DFT results

Task: estimate the DFT-PBEsol result for Cu₂Ag₂Al₃ (space group I4mm, #107).
Answer: cell volume per atom 14.6 Å3/atom

Task: estimate the DFT-PBEsol result for Nb₃Si₂ (space group P4/mbm, #127) (at 15 GPa).
Answer: cell volume per atom 14.6 Å3/atom

Q: What does DFT-r2SCAN give for Sn₃TiS₈ (space group R-3m, #166)?
A: The cell volume per atom is 22.9 Å3/atom.

Experimentally, Al2Ca (Fd-3m) has a volume of 21.49 Å³/atom (diffraction).
Q: What does DFT-PBEsol give for Al₂Ca (space group R-3m, #166)?
A: The cell volume per atom is 23.4 Å3/atom.

Task: estimate the DFT-r2SCAN result for ordered AlTa₀.₅Nb₀.₅O₄ (space group Cm, #8) (-2% biaxial strain in the (100) plane).
Answer: cell volume per atom 11.5 Å3/atom

Task: estimate the DFT-r2SCAN result for Mn5FeCo4 (space group P4/mmm) (remark: doubtful).
Answer: cell volume per atom 11.6 Å3/atom

Q: What does DFT-PBEsol give for Ca2Ir4CdSi3 (space group P-4m2)?
A: The cell volume per atom is 17.4 Å3/atom.

Task: estimate the DFT-r2SCAN result for Au7Ag2In2 (space group Immm).
Answer: cell volume per atom 19.0 Å3/atom

Q: What does DFT-PBEsol give for MgRuCo2C (space group P4/mmm) (-3% biaxial strain in the (001) plane)?
A: The cell volume per atom is 10.8 Å3/atom.

Q: What does SevenNet-0 (machine-learned potential) give for CNb₂ (space group P-3m1, #164)?
A: The cell volume per atom is 14.3 Å3/atom.

Task: estimate the DFT-HSE06 result for NpS (space group Fm-3m) (+1.6% biaxial strain in the (001) plane) (remark: doubtful: the cells may be in different spin or electronic states, so their differences needn't come from the stated change).
Answer: cell volume per atom 22.5 Å3/atom

In the lab, C14H14N4O4 (P-1) at ambient pressure shows a volume of 9.93 Å³/atom (298 K, diffraction).
Task: estimate the HSE06+D3(BJ) result for C₁₄H₁₄N₄O₄ (space group P-1, #2) (at 2 GPa).
Answer: cell volume per atom 8.4 Å3/atom

In the lab, C5BCl2MnO5 (Fdd2) shows a volume of 17.30 Å³/atom (173 K, diffraction).
Task: estimate the optB88-vdW result for C5BCl2MnO5 (space group Fdd2).
Answer: cell volume per atom 15.2 Å3/atom

Q: What does DFT-r2SCAN give for Ni₂NpSi₂ (space group I4/mmm, #139) (remark: doubtful: the cell isn't fully relaxed)?
A: The cell volume per atom is 14.9 Å3/atom.

Experimentally, Sn (I41/amd) has a volume of 27.05 Å³/atom (diffraction).
Task: estimate the SevenNet-l3i5 (machine-learned potential) result for hcp Sn.
Answer: cell volume per atom 27.9 Å3/atom

Task: estimate the DFT-PBEsol result for PbGeSi₄N₈ (space group I-4, #82).
Answer: cell volume per atom 11.0 Å3/atom

Experiment gives unstrained HfSiO4 (I41/amd) a volume of 10.73 Å³/atom (diffraction).
Q: What does DFT-PBEsol give for zircon-type HfSiO₄ (-0.5% uniaxial strain along [001])?
A: The cell volume per atom is 10.8 Å3/atom.

In the lab, ZnTe (F-43m) shows a volume of 28.22 Å³/atom (diffraction).
Task: estimate the PET-MAD-S 1.6 (machine-learned potential) result for ZnTe (space group P63/mmc).
Answer: cell volume per atom 29.5 Å3/atom

Q: What does CHGNet 0.3.0 (machine-learned potential) give for CrRbS₂O₈ (space group P-3, #147)?
A: The cell volume per atom is 14.8 Å3/atom.

Task: estimate the DFT-PBEsol result for GaCoGe (space group P4/nmm, #129) (-1.2% biaxial strain in the (001) plane).
Answer: cell volume per atom 13.7 Å3/atom

Q: What does DFT-PBEsol give for WRu₂VN₄ (space group P3m1, #156)?
A: The cell volume per atom is 9.5 Å3/atom.

Task: estimate the rVV10 result for Sn₂GeZnS₄ (space group Pm, #6).
Answer: cell volume per atom 24.6 Å3/atom

Task: estimate the DFT-PBEsol result for Nb₃TaTi (space group Fmm2, #42).
Answer: cell volume per atom 17.3 Å3/atom

Q: What does DFT-r2SCAN give for In4SnSb2Se (space group C2)?
A: The cell volume per atom is 34.3 Å3/atom.

Q: What does MACE-MPA-0 (machine-learned potential) give for BaS6 (space group C2/c)?
A: The cell volume per atom is 29.3 Å3/atom.

Task: estimate the DFT-r2SCAN result for ordered Sc₀.₅Ga₀.₅N (space group R-3m, #166).
Answer: cell volume per atom 10.4 Å3/atom

Experiment gives unstrained CdO (Fm-3m) a volume of 12.94 Å³/atom (diffraction).
Q: What does AM05 give for wurtzite CdO (-1% uniaxial strain along [11-20])?
A: The cell volume per atom is 16.4 Å3/atom.

Q: What does PET-OMat-S (machine-learned potential) give for GaNi₂Mo (space group P4/mmm, #123)?
A: The cell volume per atom is 12.7 Å3/atom.

Task: estimate the LAK result for TiAl₂BaO₆ (space group P4/mmm, #123).
Answer: cell volume per atom 10.5 Å3/atom

Task: estimate the DFT-HSE06 result for Pt₉Zr₂Mg (space group P4/mmm, #123).
Answer: cell volume per atom 15.8 Å3/atom

Q: What does DFT-PBEsol give for Al₃Ag₂Ni (space group P3m1, #156)?
A: The cell volume per atom is 15.1 Å3/atom.

Q: What does DFT-PBEsol give for FeSbTe (space group P2₁/c, #14)?
A: The cell volume per atom is 19.8 Å3/atom.